DFT results

orthorhombic Ga3PAs2(010) slab (Imm2), 18.0 Å thick film / hybrid DFT (HSE06) / VBM depth below vacuum: 5.40 eV
trigonal silicon carbide (SiC) (P3m1), phosphorus at the carbon position (P_C) (site 5 of 5), 1 of 20 replaced / DFT (PBE) / calculated maximum gap around the Fermi energy: 1.522 eV / calculated energy gap between occupied and unoccupied states: 0.000 eV; vs observed: undoped SiC (6-layer polytype, P63mc): band gap = 3.02 eV (an indirect gap, less the exciton's binding energy, at 4.2 K, by photoluminescence)
In2GaAlP4 (Pmm2), neutral Ga vacancy, 32-atom cell, from the pure elements / DFT (PBE) / defect formation energy: 4.45 eV
cubic ruthenium (Ru) (Fm-3m), (111) facet, 13.0 Å thick film / DFT (LDA) / workfunction: 5.39 eV; vs observed: Ru (hexagonal close packed, P63/mmc): work function = 4.71 eV
orthorhombic ordered Ba0.5Sr0.5Si2 (C222_1) / PBE+D3 (remark: doubtful: it includes the strain energy of another functional's geometry) / ΔH_mix relative to BaSi2 (P4332) and SrSi2 (P4332): 1.82 meV/atom
Sb4SeTe5, neutral Se-on-Sb antisite (next to 1 Se and 5 Te) in a sheet, 20-atom cell / DFT (PBE) / calculated maximum gap around the Fermi energy: 0.370 eV / calculated energy gap between occupied and unoccupied states: 0.000 eV
Cr3Si-type trimolybdenum silicide, neutral molybdenum vacancy defect (Vac_Mo), Si-rich limit, 32-atom supercell / DFT (PBE) / defect formation energy: 1.78 eV
monoclinic Pt2NiCd (C2/m) / PET-OMat-S (machine-learned potential) / cell volume per atom: 15.4 A^3/atom
trigonal Zn6S2SeTe3 (P3m1), gallium at the zinc position (Ga_Zn) (site 4 of 6), Ga doping level: 16.7% / DFT (r2SCAN) / cell parameter a: 4.179 angstrom / lattice parameter c: 19.96 angstrom / mean dopant-site bond length (CN = 4): 2.536 angstrom / ΔV_atom/V_atom: 2.640 %
rock-salt NbC (Fm-3m), (001) surface, 8.9 Å film / DFT (PBEsol) / workfunction: 3.67 eV; vs observed: NbC (Fm-3m): work function = 3.8 eV
cubic ordered Al0.75In0.25N (Pm-3m), neutral aluminum vacancy defect (Vac_Al), calculated in a cell of 32 atoms / revPBE+D3(BJ) / calculated maximum gap around the Fermi energy: 2.294 eV / calculated energy gap between occupied and unoccupied states: 0.000 eV
orthorhombic sodium telluride (Na2Te) (Pnma), selenium at the tellurium position (Se_Te), 1 of 8 replaced / PET-OMat-S (machine-learned potential) / substitution energy E_sub: -0.29 eV
CdPbSeTe (P3m1) / HSEsol / calculated lowest direct band-gap energy E_dir: 2.056 eV
tetragonal ordered Sn0.75Si0.25 (P-4m2) / WC / calculated bandgap: 0.00 eV
orthorhombic ordered Hf0.5Ti0.5Ge (Amm2) / DFT (PBEsol) / average DOS within approximately ±0.4 eV of the Fermi level: 0.518 states/eV per atom
AlB2-type yttrium diboride, carbon at the boron position (C_B), 1 of 16 replaced / DFT (r2SCAN) / average DOS within approximately ±0.4 eV of the Fermi level: 0.276 states/eV per atom
orthorhombic In3P2Sb(010) slab (Imm2), 6.4 Å thick film / DFT (r2SCAN) / electron affinity (EA): 4.41 eV
Si5Ge4Sn (Imm2), C substituting for Ge (next to 4 Ge), 1 in 20 / DFT (r2SCAN) / substitution energy E_sub: 2.18 eV
TiNbRu4Al2 (P4/mmm) / SCAN / calculated bandgap: 0.00 eV
KLaTi2O6 (Pmm2), H substituting for O (site 4 of 4), 1 in 24 / MACE-MPA-0 (machine-learned potential) / substitution energy E_sub: 3.29 eV
trigonal TaWMoN3 (P3m1), zirconium at the tungsten position (Zr_W), 1 of 4 replaced / DFT (PBE) (remark: doubtful: it includes the strain energy of another functional's geometry) / substitution energy E_sub: -3.56 eV
Fe2PtPd (Pmmm), (110) surface, 8.7 Å film / DFT (PBE) / workfunction: 4.78 eV
rhombohedral CdZn2In2O6 (R3m) / MACE-MPA-0+D3(BJ) (machine-learned potential) / Hill shear modulus: 33.72 GPa / Hill Young's modulus E_H: 93.11 GPa / single-crystal elastic constant C11: 189.5 GPa / single-crystal elastic constant C12: 126.5 GPa / single-crystal elastic constant C13: 86.90 GPa / single-crystal elastic constant C33: 193.6 GPa
ZrTiSn2S8, nanosheet / hybrid DFT (HSE06) / electron affinity (EA): 6.06 eV